Calculated properties

trigonal PbCdS2 in P3m1, No. 156, lattice fixed to that of PbCdSe2 | GLLB-SC (remark: doubtful: a control may not isolate what it is meant to, or may not be quite as described) | effective mass of electrons 0.37 m_0
monoclinic C13H11Br2N2Sb in Cm, No. 8, under biaxial strain of +1.6% in the (001) plane | DFT-PBEsol | cell volume per atom 13.5 Å³ per atom [experiment: unstrained C13H11Br2N2Sb (Cm): volume = 12.23 Å³/atom (120 K, diffraction)]
Cd4Bi2O in I4/mmm, on the lattice of Ca4Bi2O | hybrid DFT (HSE06) | calculated band gap 0.00 eV
cubic LaGaO3 in Pm-3m, No. 221 | DFT (r2SCAN) | heat of formation -2.97 eV atom⁻¹
cubic CaSiS3 in Pm-3m, No. 221 | MACE-MPA-0 (machine-learned potential) | bulk modulus B 69 GPa
ZrTiSe2H2Br2 in R3m, -1.5% biaxial strain in the (0001) plane | HSE06+D3 | unit-cell edge length a 3.425 Å | cell length c 41.40 Å | density 5.434 g cm⁻³ | mean nearest-neighbour distance 2.314 Å | shortest center-to-vertex distance in the Se coordination polyhedron 2.568 Å | longest Se bond length in the first coordination shell 2.701 Å
hexagonal Fe3As in P6_3/mmc, No. 194 | MACE-MPA-0 (machine-learned potential) | bulk modulus B 118 GPa
1T-SnSe2 | SevenNet-l3i5 (machine-learned potential) (remark: doubtful: it includes the strain energy of another functional's geometry) | heat of formation -0.33 eV atom⁻¹ [experiment: formation enthalpy = -124.7 kJ/mol (298 K)]
Mn23C6 in Fm-3m | GAM (remark: doubtful) | net spin moment 0.74 μB per atom
tetragonal RuFe2ZnC in P4/mmm, No. 123, at 5 gigapascals | DFT-PBEsol | cell volume per atom 11.0 Å³ per atom
monoclinic Na2CdCl4 in C2/m, No. 12 | PBEsol+D3(BJ) | cell volume per atom 21.7 Å³ per atom
hexagonal Lu3O in P6_3/mcm, No. 193 | DFT-PBEsol | elastic modulus C33 150.7 GPa | elastic modulus C44 53.03 GPa | νH 0.239 | polycrystalline P-wave velocity 3.598 km s⁻¹ | polycrystalline transverse sound velocity 2.106 km s⁻¹ | elastic Debye temperature θD 253.1 K